* hexagonal AgLi$_2$NbO$_4$ (No. 187), at 4 GPa: PBE cell volume per atom 12.5 A^3/atom
* SnSiGe2 (P3m1), +1.2% uniaxial strain along [1-100]: GFN1-xTB (tight binding) cell volume per atom 25.6 A^3/atom
* Zn3Sb2 (Pn-3m): PW91 cell volume per atom 26.0 A^3/atom
* tetragonal ordered Hf$_{0.75}$Zr$_{0.25}$O$_2$ (No. 121), +2% biaxial strain in the (001) plane: PBE cell volume per atom 11.7 A^3/atom
* tetragonal O$_6$SnSr$_2$Ti (No. 87), +1.6% uniaxial strain along [100]: PBEsol cell volume per atom 12.6 A^3/atom
* TaNbP2 (Cm): LDA cell volume per atom 15.2 A^3/atom
* monoclinic CHf$_2$N$_4$Ti$_3$ (No. 12): PET-OMat-S (machine-learned potential) cell volume per atom 10.7 A^3/atom
* orthorhombic N$_5$Ti$_4$V (No. 71): GFN1-xTB (tight binding) cell volume per atom 8.6 A^3/atom
* LiSiNO (Pca21), -3.6% uniaxial strain along [010]: r²SCAN+D3(BJ)-ATM cell volume per atom 9.4 A^3/atom
* trigonal AuPdSbSn (No. 156): PBE cell volume per atom 22.4 A^3/atom
* CaV2O6 (Fm-3m): PBE+U cell volume per atom 11.7 A^3/atom
* trigonal ordered MoS$_{0.5}$Se$_{1.5}$ (No. 164), -0.75% biaxial strain in the (0001) plane: LDA cell volume per atom 18.8 A^3/atom
* rhombohedral Al$_2$C$_3$Zr$_5$ (No. 166): PET-OMat-S (machine-learned potential) cell volume per atom 16.6 A^3/atom
* In3AlN4 (Pc), -1% biaxial strain in the (001) plane: PBEsol cell volume per atom 13.8 A^3/atom
* hexagonal PtSi (platinum silicide) (No. 194): PET-OMAD-S (machine-learned potential) cell volume per atom 15.7 A^3/atom; vs observed: PtSi (Pnma): volume 14.95 Å³/atom (diffraction)
* tetragonal CoFe$_6$Pt (No. 123): MACE-MPA-0 (machine-learned potential) cell volume per atom 12.4 A^3/atom
* trigonal ordered Mg$_{0.5}$Zn$_{0.5}$O (No. 156): PET-OMat-S (machine-learned potential) cell volume per atom 12.3 A^3/atom
* h-BN-type magnesia, at 16 GPa: rigid-ion Morse (force field) cell volume per atom 10.3 A^3/atom; vs observed: MgO (Fm-3m) at ambient pressure: volume 9.34 Å³/atom (diffraction)
* CuAu-ordered In$_{0.5}$Ga$_{0.5}$P (No. 115): PBEsol cell volume per atom 22.6 A^3/atom
* orthorhombic ordered SrHf$_{0.5}$Ti$_{0.5}$O$_3$ (No. 25): MACE-MPA-0 (machine-learned potential) cell volume per atom 13.4 A^3/atom
* monoclinic ordered W$_{0.5}$Mo$_{0.5}$ (No. 12), +0.5% uniaxial strain along [010]: PBEsol cell volume per atom 15.5 A^3/atom
* orthorhombic ordered InP$_{0.125}$As$_{0.75}$Sb$_{0.125}$ (No. 25): PBEsol cell volume per atom 28.6 A^3/atom
* CsNiCl3 (P63/mmc), +1.2% uniaxial strain along [0001]: vdW-DF-cx cell volume per atom 25.8 A^3/atom; vs observed: unstrained CsNiCl3 (P63/mmc): volume 25.93 Å³/atom (100 K, diffraction)
* cubic ordered SrZr$_{0.5}$Ti$_{0.5}$O$_3$ (No. 225), -2% biaxial strain in the (111) plane: rigid-ion Morse (force field) cell volume per atom 12.8 A^3/atom